DFT results

DFT-PBEsol gives ordered Ba0.5Sr0.5O2 (space group C2/m) a K0 of 59 GPa. DFT-PBEsol predicts that ErV2 (space group P6/mmm) has a K0 of 104 GPa. EAM (force field) predicts that AgCu8 (space group P-31m) has a K0 of 116 GPa. SevenNet-0 (machine-learned potential) predicts that VGaF3 (space group Pm-3m) (remark: doubtful: the cell is unstable against strain in DFT) has a K0 of 75 GPa. rev-vdW-DF2 gives SbN2F5 (space group Immm) a K0 of 16 GPa. MACE-MPA-0 (machine-learned potential) gives triiron nitride (Fe3N) (space group P-6m2) a K0 of 138 GPa. Measurements on Fe3N (P6322) find a bulk modulus of 154 GPa (powder, synchrotron X-ray diffraction in a diamond anvil cell). DFT-r2SCAN gives Mg3Hg2STe4 (space group R3m) a K0 of 41 GPa. PET-OMat-S+D3(BJ) (machine-learned potential) predicts that Bi4Sb2Te9 (space group Cm) has a K0 of 36 GPa. DFT-HSE06 gives ZrPd5Ga (space group P4/mmm) a K0 of 163 GPa. SevenNet-l3i5 (machine-learned potential) gives Pt8Pb (space group I4/mmm) a K0 of 195 GPa. PET-OMat-S (machine-learned potential) predicts that FePd5 (space group Cmmm) has a K0 of 141 GPa. DFT-PBEsol gives Sr2Ni3ZnGe4 (space group P-4m2) (on the lattice of Sr2Pt3ZnGe4) a K0 of 52 GPa. MACE-MPA-0 (machine-learned potential) gives Li5CuO2Te (space group P4/mmm) a K0 of 52 GPa. PET-MAD-S 1.6 (machine-learned potential) predicts that BaLuTe2H (space group P4/mmm) has a K0 of 41 GPa. MACE-MPA-0 (machine-learned potential) gives ScSnO (space group P4/nmm) a K0 of 59 GPa. DFT-PBEsol predicts that CaPdPO6 (space group P312) has a K0 of 126 GPa. PET-OMat-S (machine-learned potential) predicts that LuCo2Ga2 (space group I4/mmm) has a K0 of 116 GPa. SevenNet-0 (machine-learned potential) gives Ag3SbO4 (space group C2/c) a K0 of 46 GPa. DFT-PBEsol predicts that BaPbHf2O6 (space group Pmm2) has a K0 of 161 GPa. DFT-r2SCAN gives HfCd (space group P4/nmm) a K0 of 88 GPa. DFT-PBEsol gives FeCo2Si (space group P4/mmm) a K0 of 228 GPa. DFT-r2SCAN gives Ga4Al3Sb4As3 (space group Imm2) a K0 of 61 GPa. PET-MAD-S 1.6 (machine-learned potential) gives InAl5P2Sb4 (space group Cm) a K0 of 57 GPa. DFT-PBEsol gives dhcp palladium (remark: doubtful: the differences between the cells may be largely numerical noise or rounding) a K0 of 206 GPa. Experiment gives Pd (Fm-3m) a bulk modulus of 176 GPa (polycrystal).